DFT results

compound  space group  case  method  remark  result  experiment
alpha-SnS  Pnma  -  BLYP  -  cell parameter a 13.112 Å; unit-cell parameter b 4.058 Å; c-axis lattice parameter 4.925 Å  a = 11.188, b = 3.977, c = 4.318 Å (295 K, powder XRD, on the paper's own axes)
nantokite (CuCl)  -  -  GGA-PBE  -  volume per atom 19.9 A^3/atom  volume = 19.90 Å³/atom (diffraction)
UAl3  Pm-3m  -  HSEsol  -  formation enthalpy -0.40 eV per atom  formation enthalpy = -114.3 kJ/mol
helvite (Be₃Mn₄Si₃O₁₂S)  -  -  BLYP  -  volume per atom 12.8 A^3/atom  volume = 12.14 Å³/atom (diffraction)
beta-CdTeO₃  Pnma  -  GGA-PBE  -  formation enthalpy -1.09 eV per atom  CdTeO3 (phase not stated): formation enthalpy = -645.6 kJ/mol (crystalline)
bcc Fe  Im3̄m  -  r2SCAN+D4  -  total magnetic moment per atom 2.65 μB per atom  saturation moment per atom = 2.2 μB (bcc)
orthorhombic CuGeO3  Pmma  on the r2SCAN+rVV10 structure  HSE  on the structure from r²SCAN+rVV10, of the electrons alone, at long wavelengths  refractive index 1.87; double refraction 0.149  -
B2 ScAg  -  -  r2SCAN+rVV10  -  formation enthalpy -0.26 eV per atom  formation enthalpy = -52.5 kJ/mol